Crystal  Space group  System  observed  Method  Remark  Enthalpy of formation [eV/atom]
orthorhombic ScCu6Al6  Immm, #71  -  -  PET-OMAD-S (machine-learned potential)  -  -0.36
tetragonal La2CoCuSb4  P-4m2, #115  -  -  PBEsol  -  -0.69
orthorhombic GeZnO2  Pmn2_1, #31  -  -  LDA  doubtful: it includes the strain energy of another functional's geometry  -1.36
hexagonal YN  P6_3/mmc, #194  hexagonal wurtzite as starting point  YN (fcc, Fm-3m): formation enthalpy = -71.5 kcal/mol (298 K)  PBE  -  -1.64
KLi2BN2  I4/mmm  -  -  LDA  -  -0.95
orthorhombic ordered W0.5Mo0.5O3  Amm2, #38  -  -  vdW-DF-cx  -  -2.22
BiTe  P63/mmc  started as NiAs type  BiTe (P-3m1): formation enthalpy = -34 kJ/mol, or -0.1762 eV/atom (298 K, EMF of concentration cells)  PBE+D3(BJ)  -  -0.05
NbWS4  -  2D slab  -  rev-vdW-DF2  -  -0.98
rhombohedral RuCo2PtSi4  R-3m, #166  -  -  SevenNet-0 (machine-learned potential)  doubtful: it relaxed to a cell whose proportions differ from the given one's by over 8%  -0.46
Zr2InSi  P63/mmc  -  -  LDA  doubtful: it includes the strain energy of another functional's geometry  -0.46
hexagonal RuBC  P-6m2, #187  -  -  MACE-MPA-0 (machine-learned potential)  doubtful: it relaxed to a cell whose proportions differ from the given one's by over 8%  0.41
FeNi  Pm-3m  -  -  MACE-MPA-0 (machine-learned potential)  -  0.06